DFT results

* Zr8N7 (space group C2/m): r2SCAN calculated band gap 0.00 eV
* ditellurium pentoxide (space group P2_1/c): HSE06 calculated band gap 3.28 eV
* ordered BeGe0.5Si0.5P2 (space group I-4): evGW0 calculated band gap 1.89 eV
* Be2B2O5 (space group Imm2): DD-r²SCANH calculated band gap 9.87 eV
* Co2MnGe (space group Fm-3m): r2SCAN calculated band gap 0.00 eV; vs experiment: band gap 0 eV (L21 Heusler, metallic, no gap)
* PtSnS (space group P2_13): HSE06 calculated band gap 1.14 eV
* CsNb3O8 (space group P2_1/m): HSE06 calculated band gap 4.92 eV
* TiOSe (space group P2_13): r²SCAN+U calculated band gap 1.43 eV
* La3CI6 (space group P-1): r²SCANh calculated band gap 1.23 eV
* KZn2O2 (space group I4/mmm): r2SCAN calculated band gap 0.00 eV
* InGaTe2 (space group R3m): HSE06+D3 calculated band gap 0.58 eV
* Bi3NbO7 (space group C2221): r²SCANh calculated band gap 3.00 eV
* LiAl(CN2)2 (space group Pbcn): B3LYP calculated band gap 5.30 eV
* Rb4SnO4 (space group P2_1/c): r2SCAN calculated band gap 2.88 eV
* La3As2Se (space group Immm): r²SCAN+rVV10 calculated band gap 0.00 eV
* VCoSi (space group Pnma): r2SCAN calculated band gap 0.12 eV